When unstrained YTaO4 (P2/c) is measured, the volume is 12.21 Å³/atom (diffraction). With AM05, we obtain for M'-YTaO4 (P2/c) (+0.5% biaxial strain in the (100) plane) a volume of 12.2 Å³ per atom.
With SevenNet-0 (machine-learned potential), we obtain for MnFe2Co2Ni7 (Amm2) (-1.2% biaxial strain in the (001) plane) an energy relative to the unstrained cell of 2.737 meV/atom and a mean in-plane stress, positive in tension of -3.340 GPa.
Calculations on Hf2Fe4InAs (R-3m, #166) with MACE-MPA-0 (machine-learned potential) yield a shear modulus (Hill average) of 55.62 GPa, a Young's modulus (Hill average) of 146.5 GPa, an elastic constant C11 of 214.0 GPa, an elastic constant C12 of 100.2 GPa, an elastic constant C13 of 80.70 GPa and an elastic constant C33 of 249.1 GPa.
With rev-vdW-DF2, we obtain for Zr4CoCu (I422, #97) a density of states within about 0.2 eV of the Fermi level of 1.160 states/eV per atom.
With PBEsol, we obtain for CoNiSi4 (P4/mmm, #123) (+2% biaxial strain in the (001) plane, other dimensions held) a mean distance to the nearest neighbour of 2.332 Å, a shortest distance from Co to its first shell of neighbours of 2.328 Å and a longest distance from Co to its first shell of neighbours of 2.328 Å.
With LDA (VWN), we obtain for h-boron nitride (+2.4% biaxial strain in the (0001) plane) (remark: doubtful) a hole mass (harmonic mean over directions) of 0.967 m_e.
With rev-vdW-DF2, we obtain for InB2N3 (P3m1, #156) a volume of 10.8 Å³ per atom.
Calculations on Sc4InAlN6 (C2/m, #12) (+2% uniaxial strain along [001], other dimensions held) with r2SCAN yield a static permittivity of 49.1.
With PBEsol, we obtain for B3 magnesium selenide a static permittivity of 7.2.
As measured, unstrained Pt (Fm-3m) has a volume of 15.08 Å³/atom (diffraction). With EAM (force field), we obtain for hcp platinum (+3% biaxial strain in the (0001) plane) a volume of 15.3 Å³ per atom.
With PBE, we obtain for L10 iron platinum a Drude plasma energy (along c) of 6.003 eV, a resistivity times mean free path, ρλ (mean over directions) of 7.769 10⁻¹⁶ Ω m², a resistivity times mean free path, ρλ (in the basal plane) of 6.890 10⁻¹⁶ Ω m² and a resistivity times mean free path, ρλ (along c) of 10.43 10⁻¹⁶ Ω m².
With PW91, we obtain for CrZn3As2Cl2 (Cmm2) (+4.5% shear strain between [010] and [001]) a density of states within about 0.2 eV of the Fermi level of 0.228 states/eV per atom, a spin polarisation near the Fermi level of 95.39 % and a largest spin moment on one atom of 3.694 μB.
Measurements on unstrained TiAl (phase not stated) find a band gap of 0 eV (metallic, no gap). With PBEsol, we obtain for TiAl (titanium monoaluminide) (P-6m2, #187) (+1.6% biaxial strain in the (11-20) plane) a calculated band gap of 0.00 eV.
Calculations on 3C-carborundum with r2SCAN yield an energy relative to the Cm structure of -302.6 meV/atom.
With PBEsol, we obtain for HfZrSi2 (Pmc21, #26) (+2.4% shear strain between [001] and [010]) a density of states within about 0.2 eV of the Fermi level of 0.256 states/eV per atom.
Calculations on Cd2Hg2S3Se (P3m1, #156) with PET-OMat-S (machine-learned potential) yield a shear modulus (Hill average) of 16.08 GPa, a Young's modulus (Hill average) of 43.50 GPa, an elastic constant C11 of 71.19 GPa, an elastic constant C12 of 41.02 GPa, an elastic constant C13 of 34.45 GPa and an elastic constant C33 of 80.53 GPa.
With PW91, we obtain for TiSi2 (titanium disilicide) (Fm-3m, #225) a density of states within about 0.2 eV of the Fermi level of 1.079 states/eV per atom and a mean Fermi velocity of 3.591 10⁵ m/s.
With HSE06@PBE, we obtain for Ga6AsN5 (P31m, #157) (-1.2% biaxial strain in the (0001) plane) a calculated band gap of 2.11 eV.
With PBEsol, we obtain for In2GaAlO6 (P-6m2, #187) (+2.25% uniaxial strain along [0001]) a lowest optical phonon at the zone centre (negative if imaginary) of 84.29 cm⁻¹, a mean electronic relative permittivity of 4.269, a long-wavelength refractive index (mean over directions) of 2.066 and a birefringence (extraordinary less ordinary index) of -0.010.
Calculations on MnIrGa2 (P4/mmm, #123) with PET-OMat-S (machine-learned potential) yield a shear modulus (Hill average) of 50.70 GPa, a Young's modulus (Hill average) of 134.6 GPa, an elastic constant C11 of 248.4 GPa, an elastic constant C12 of 60.30 GPa, an elastic constant C13 of 109.1 GPa and an elastic constant C33 of 138.8 GPa.
Calculations on Ti2TaCo3 (Cm, #8) (-2.4% uniaxial strain along [001], other dimensions held) with r2SCAN yield a density of states within about 0.4 eV of the Fermi level of 0.859 states/eV per atom, an energy relative to the unstrained cell of 6.100 meV/atom and a uniaxial stress, positive in tension of -6.194 GPa.
With PBEsol, we obtain for Pb4TeSe3 (Pm-3m, #221) (-2.4% uniaxial strain along [111]) a volume of 29.4 Å³ per atom.
Calculations on spinel CoCr2O4 (Fd-3m) with PBE+U yield a largest spin moment on one atom of 2.940 μB.
With PBEsol, we obtain for LiNbO3-type zinc metatitanate (remark: without LO-TO splitting) a top optical phonon of 765 cm⁻¹.
With PBEsol, we obtain for SnSiC2 (P3m1, #156) (on the lattice of PbSiC2) a bulk modulus of 123 GPa.
Calculations on ScAlTe2H2 (Pmm2, #25) with PBEsol yield a lattice constant a of 3.404 Å, a lattice constant b of 3.932 Å, a lattice constant c of 7.521 Å, a density of 5.430 g/cm³, a mean distance to the nearest neighbour of 2.226 Å and a shortest distance from H to its first shell of neighbours of 1.821 Å.
With PBEsol, we obtain for InAlPAs (Pmm2, #25) (on the lattice of InGaPAs) (remark: without LO-TO splitting) a top optical phonon of 401 cm⁻¹.
Calculations on LiSbO2 (R-3m) with GW (G₀W₀@PBE) yield a calculated band gap of 1.09 eV.
Calculations on MgCuGaAl3O8 (R3m, #160) with PBEsol yield a volume of 9.7 Å³ per atom.
Calculations on Na2H2OS (Pm, #6) with PBEsol yield a volume of 14.0 Å³ per atom.
Calculations on TaSi2 (tantalum disilicide) (Fm-3m, #225) with PBE (remark: doubtful) yield a density of states within about 0.2 eV of the Fermi level of 0.792 states/eV per atom and a mean Fermi velocity of 5.411 10⁵ m/s.
Calculations on SnSiO4 (P21, #4) with MACE-MPA-0+D3(BJ) (machine-learned potential) yield a volume of 14.8 Å³ per atom.